formula; space group; system; functional; remark; volume [Å³/atom]; experiment
Pb3CdSe4; P4/mmm; -; r2SCAN; -; 28.1; -
Mg2Ge2Se3Te3; Cm; -1% biaxial strain in the (001) plane; rev-vdW-DF2; -; 26.6; -
HfZr3O8; P1; +0.75% biaxial strain parallel to (001); r2SCAN; -; 11.4; -
B7N4P3; I-4m2; -; GFN1-xTB (tight binding); -; 8.3; -
ZrTi5Fe4Cu2; I4/mmm; -; MACE-MPA-0 (machine-learned potential); -; 14.0; -
Y3InS6; Cmc21; -2.25% [100] uniaxial strain; HSE06; -; 23.2; -
PuSi; Fm-3m; -; GAM; not the ground state; 25.5; PuSi (Pnma): volume = 21.85 Å³/atom (diffraction)
NiRuF6; P312; -; PBEsol; -; 11.4; -
GaInPAs; Pmm2; -; PBEsol; -; 24.0; -
MgGdPd4In2; R-3m; -; r2SCAN; -; 18.2; -
Y2Fe2CGe2; C2/m; -; r2SCAN; -; 16.0; -
FeCu2Pt2Pd4; Imm2; -; PET-OMat-S (machine-learned potential); -; 14.4; -
MgTl2HfTe4; I-42m; -; PET-OMAD-S (machine-learned potential); -; 31.6; -
SrPdAs2O6; R3m; -; r2SCAN; -; 16.8; -
ZnHg4Se2Te3; I-4m2; +1% biaxial strain parallel to (001); r2SCAN; -; 31.9; -
hafnium germanate (HfGeO4); Cm; -; optPBE-vdW; -; 13.2; HfGeO4 (I41/a): volume = 10.34 Å³/atom (diffraction)
ZrTa3; Fm-3m; -; HSE06; -; 19.1; -
NaBe2Zn2P3; R3m; R3m configuration, 67% heteroatomic pairs; HSE06; -; 16.8; -
Ca2CuGe2; C2/m; -1% [100] uniaxial strain; PET-OMat-S (machine-learned potential); -; 21.5; -
rock-salt zinc sulfide; -; -1.6% biaxial strain parallel to (001); r2SCAN+D3(BJ); -; 15.6; unstrained ZnS (16-layer polytype, P63mc): volume = 19.78 Å³/atom (diffraction)
NiAgCu6; Pmm2; -; r2SCAN; -; 12.1; -
NbSI2; C2; -; r2SCAN+D3(BJ); -; 31.5; -
TiAl2; P6422; -; r2SCAN+SOC; -; 16.6; TiAl2 (Cmmm): volume = 16.09 Å³/atom (diffraction)
SnGe3Te4; Pmmm; -; PBEsol; -; 27.0; -